Calculated properties

orthorhombic CdMg4SSe4 (Imm2, orthorhombic) | DFT-PBEsol | polycrystalline transverse sound velocity: 2.077 km s⁻¹ | Debye temperature (elastic): 235.6 K
trigonal selenium (P3_221, trigonal), -0.75% uniaxial strain along [11-20] | r2SCAN+rVV10 (remark: doubtful: it relaxed to a cell whose proportions differ from the given one's by over 8%) | mean atomic volume: 26.8 Å3/atom; vs observed: unstrained Se (P3221): volume 27.10 Å³/atom (diffraction)
orthorhombic MnFe3Ni3Co (Pmm2, orthorhombic), at 6 GPa | DFT (r2SCAN) | magnetic moment per atom: 1.99 μ_B/atom
tetragonal ZrHfO4 (P-4m2, tetragonal) | DFT-PBEsol | computed bandgap: 4.22 eV
trigonal Cu2AgF3 (P-3m1, trigonal) | DFT-PBEsol | mean atomic volume: 11.9 Å3/atom
ZnSe (zinc(II) selenide), -1% biaxial strain in the (001) plane | DFT-PBE | computed bandgap: 1.16 eV; vs observed: unstrained ZnSe (F-43m): band gap 2.58 eV (298 K, direct)
M'-lutetium tantalate (P2/c, monoclinic), +2% uniaxial strain along [010], other dimensions held | DFT-PBEsol | average distance from each atom to its closest neighbor: 1.974 Å | shortest Lu nearest-neighbour distance: 2.224 Å | distance from lutetium to the furthest atom in its first coordination sphere: 2.608 Å
ScYO3 (P3m1) | DFT-PBEsol | lowest zone-center optical phonon frequency (negative if imaginary): 158.2 1/cm | mean high-frequency relative permittivity: 4.830 | directionally averaged long-wavelength refractive index: 2.198 | refractive index difference n_e − n_o: -0.066
Sn3SSe2 (P-3m1), at 4.5 GPa | vdW-DF-C09 (remark: without LO-TO splitting) | ω_max(Γ): 223 1/cm
tetragonal Li2TiMoO6 (P4/mmm, tetragonal), at 10 GPa | DFT-PBE | cell parameter a: 3.790 Å | cell length c: 7.596 Å | density ρ: 3.861 g/cc | average distance from each atom to its closest neighbor: 1.962 Å | shortest Li nearest-neighbour distance: 2.282 Å | distance from lithium to the furthest atom in its first coordination sphere: 2.282 Å
Bi2SeTe2, 2D sheet | PET-MAD-S 1.6 (machine-learned potential) | lowest zone-center optical phonon frequency (negative if imaginary): 37.63 1/cm
monoclinic tungsten diphosphide | PET-OMAD-S (machine-learned potential) | ΔE_f: -0.49 eV/atom
wurtzite GaN (P63mc) | vdW-DF-cx | computed minimum vertical band gap: 1.812 eV; vs observed: band gap 3.39 eV (wurtzite, 298 K)
WC-type NbN (P-6m2) | AM05 | mean atomic volume: 10.8 Å3/atom; vs observed: volume 10.44 Å³/atom (diffraction)
trigonal W2Se3Te (P3m1, trigonal), P3m1 order with 20% unlike pairs | DFT (LDA) (remark: doubtful: it includes the strain energy of another functional's geometry) | relative energy taking the P-3m1 atomic ordering with 20% unlike-species pairs as zero: -1.262 meV atom⁻¹
rhombohedral MgI2 (magnesium iodide) (R-3m, rhombohedral), +3% biaxial strain in the (0001) plane, other dimensions held | r2SCAN+rVV10 | energy relative to the unstrained structure: 11.40 meV atom⁻¹ | average in-plane normal stress (+ tensile, − compressive): 1.682 GPa